Computed values

α-cristobalite SiO2 | DFT-LDA | average volume per atom: 13.7 Å3/atom [lab value: volume 14.11 Å³/atom (10 K, diffraction)]
tetragonal Co4W (space group I4/m) | SevenNet-l3i5 (machine-learned potential) | average volume per atom: 11.6 Å3/atom
tetragonal Rb2SbSeCl5 (space group I4mm) | GGA-PBEsol | average volume per atom: 29.4 Å3/atom
orthorhombic AlZr3N (space group Cmcm), -1.5% [001] uniaxial strain | HSEsol | average volume per atom: 16.9 Å3/atom